DFT results

compound, space group, system, lab value, functional, remark, computed E_gap [eV]
Mg₂SrSb₂, P-3m1, -, -, r²SCAN, -, 1.27
AlPO₄, I-4, -, AlPO4 (phase not stated): optical gap 8.1 eV, HSE06@PBE, -, 7.56
B1 MgS, -, "+3% uniaxial strain along [001], other dimensions held", -, revPBE+D3(BJ), -, 2.85
ZnO, -, +2% biaxial strain in the (0001) plane, "unstrained ZnO (wurtzite, P63mc): band gap 3.4 eV (300 K)", HSE, -, 2.52
B1 BaTe, -, +1% biaxial strain in the (001) plane, -, r²SCAN, -, 2.01
rock-salt SrO, Fm-3m, -1% biaxial strain in the (001) plane, unstrained SrO (Fm-3m): band gap 5.7 eV, revPBE, -, 3.35
rock-salt MgSe, Fm-3m, +5.4% shear strain between [110] and [001], "unstrained MgSe (zinc blende, F-43m): band gap 4.05 eV (300 K)", GW (G0W0 from PBE), -, 2.59
B2 AgSc, Pm-3m, "+3% uniaxial strain along [001], other dimensions held", -, r²SCAN, -, 0.00
Li4Zn4PN3, P-43m, -, -, LDA, doubtful: so small a gap may close between the k-points, 0.10
hexagonal diamond (C), -, -, "C (diamond, Fd-3m): band gap 5.45 eV (298 K)", GGA-PBEsol, -, 3.09
magnesite (MgCO3), R-3c, +1.6% biaxial strain in the (10-10) plane, -, HSE06@PBE, -, 7.11
MgTe, F-43m, -, band gap 3.67 eV (2 K), HSEsol, -, 3.14
AlAgS₂, P3m1, +1.5% uniaxial strain along [0001], "unstrained AlAgS2 (chalcopyrite, I-42d): band gap 3.13 eV", GW (G0W0 from PBE), -, 2.66
B1 YN, -, -, band gap 1.5 eV, GGA-PBEsol, doubtful: the gap is so narrow that the bands may be crossed or inverted, 0.07
MgZnO2, R-3m, -1.6% uniaxial strain along [1-100], "Mg0.5Zn0.5O (alloy): band gap 4.5 eV (film, metastable solid solution)", optB88-vdW, -, 2.77
WSnO₄, I4₁md, -, "WSnO4 (β (cubic), P213): band gap 2.7 eV (direct, approximate)", GGA-PBEsol, -, 0.00